DFT results

According to evGW0@r2SCAN, Al₂SiSe [#122] (under an applied pressure of 4 GPa) has a calculated smallest direct gap of 2.035 eV.

At the PBEsol level, B2 calcium monoselenide shows a hole mass (harmonic mean over directions) of 0.287 m_e.

According to PET-OMat-S (machine-learned potential), Co2PtCu [P4mm] has a formation energy of 0.00 eV per atom.

According to PET-OMAD-S (machine-learned potential), Mg2Pb5S5Se2 [R3m] has a bulk modulus of 56 GPa.

At the PBEsol level, Sc3As2Se [P63/mmc] (+1.5% uniaxial strain along [0001]) shows a density of states within about 0.4 eV of the Fermi level of 0.319 states/eV per atom, an energy relative to the unstrained cell of 1.716 meV/atom and a uniaxial stress, positive in tension of 1.832 GPa.

At the optB88-vdW level, Ge₂C₃ [#74] shows a calculated band gap of 0.00 eV.

According to r2SCAN, K₂HfCu₂S₄ [#12] has a calculated band gap of 0.29 eV.

At the HSE06 level, NbVB₆ [#8] (fixed MnVB₆ cell) shows a density of states within about 0.2 eV of the Fermi level of 0.111 states/eV per atom.

According to LDA, KSnBi [#186] has a volume of 35.6 Å³ per atom.

According to revTPSS, rhombohedral UCdO₄ has a volume of 12.7 Å³ per atom. Experiment gives UCdO4 (Cmmm) a volume of 14.09 Å³/atom (diffraction).

At the PBEsol level, ordered Hg₀.₃₇₅Zn₀.₆₂₅S₀.₈₇₅Se₀.₁₂₅ [#156] shows a formation energy of -0.53 eV per atom.

According to PBEsol, Zr5TaSiC3 [P3m1] has a calculated band gap of 0.00 eV.

According to MACE-MPA-0 (machine-learned potential), body-centered cubic trisilver phosphate (-1.6% uniaxial strain parallel to [001]) has an energy relative to the unstrained cell of 0.537 meV/atom and a uniaxial stress, positive in tension of -0.762 GPa.

According to vdW-DF-cx, Ta₂CSeTe [#156] has a volume of 18.3 Å³ per atom.

According to HSE06@PBE, ordered In₀.₇₅Al₀.₂₅P₀.₇₅As₀.₂₅ [#8] has a calculated smallest direct gap of 1.589 eV.

According to PBEsol+D3, PN₂Cl₅ [#1] (remark: doubtful) has an electron effective mass of 3.06 electron masses.

At the r2SCAN level, Ga4Al2As3Sb3 [P3m1] shows a bulk modulus of 61 GPa.

According to PBEsol, VPt₇ [#225] (remark: doubtful) has a magnetic moment of 0.15 μB per atom.

According to PBEsol, Cs2AgRhCl6 [Fm-3m] has a formation energy of -1.23 eV per atom.

According to r2SCAN, GeSi₁₃ [#8] (under an applied pressure of 1 GPa) (remark: doubtful) has an electron effective mass of 0.26 electron masses.

At the optB86b-vdW level, Nb₅MnRh₄ [#123] (remark: doubtful: it includes the strain energy of another functional's geometry) shows a formation energy of -0.32 eV per atom.

At the HSE06 level, Y₂PdMn₃In₄ [#115] shows a volume of 22.8 Å³ per atom.

According to r2SCAN+rVV10, Sn₂MnSe₃S₃ [#8] has a largest spin moment on one atom of 3.445 μB.

According to rev-vdW-DF2, O₂BrF [#9] (under an applied pressure of 3 GPa) has a calculated smallest direct gap of 2.159 eV.